Calculated properties

We ran CHGNet 0.3.0 (machine-learned potential) on cubic FeCoAgPb in F-43m (6 GPa) and found that its volume is 16 Å³/atom.

When tetragonal BaSrNb<sub>2</sub>O<sub>6</sub> in P4/mmm is calculated with DFT-PBE, the volume is 14 Å³/atom.

When rhombohedral K<sub>2</sub>ZnC<sub>2</sub>O<sub>6</sub> in R-3m is calculated with DFT-PBEsol, the volume is 12 Å³/atom.

We ran WC on K4PbCTe in R3m and found that its volume is 41 Å³/atom.

When WMoSe4 in P21/m (-1.2% uniaxial strain along [100]) is calculated with SevenNet-l3i5+D3(BJ) (machine-learned potential), the volume is 21 Å³/atom.

We ran DFT-PBE on orthorhombic TaNBr in Cmmm (6 GPa) and found that its volume is 17 Å³/atom.

When tetragonal MoWO<sub>6</sub> in P4mm ((001) plane strained biaxially by -2.4%) is calculated with DFT-PBE, the volume is 14 Å³/atom.

When HfTaPtZn in P4mm is calculated with PET-MAD-S 1.6 (machine-learned potential), the volume is 17 Å³/atom.

We ran RPBE on ST12 C and found that its volume is 6 Å³/atom. Experiment gives C (Fd-3m) a volume of 5.67 Å³/atom (diffraction).

We ran DFT-PBEsol on tetragonal Cd<sub>3</sub>SeTe<sub>2</sub> in I-4m2 and found that its volume is 32 Å³/atom.

We ran PET-MAD-S 1.6 (machine-learned potential) on tetragonal Li<sub>4</sub>AgBr<sub>5</sub> in I4/mmm and found that its volume is 22 Å³/atom.

When rhombohedral PbSi<sub>4</sub>C<sub>5</sub> in R3m ((0001) plane strained biaxially by +1.2%) is calculated with PET-MAD-S 1.6 (machine-learned potential), the volume is 12 Å³/atom.

When tetragonal Na<sub>3</sub>VO<sub>4</sub> in I-42m ((001) plane strained biaxially by +2.4%) is calculated with DFT-r2SCAN, the volume is 15 Å³/atom.

We ran MACE-MPA-0 (machine-learned potential) on monoclinic YbYH<sub>2</sub>O<sub>4</sub> in Pm and found that its volume is 11 Å³/atom.

We ran DFT-r2SCAN on Hf2TiVO8 in Cm (-2.25% uniaxial strain along [001]) and found that its volume is 13 Å³/atom.

We ran DFT-r2SCAN on hexagonal La<sub>5</sub>Sn<sub>3</sub> in P6<sub>3</sub>/mcm and found that its volume is 35 Å³/atom.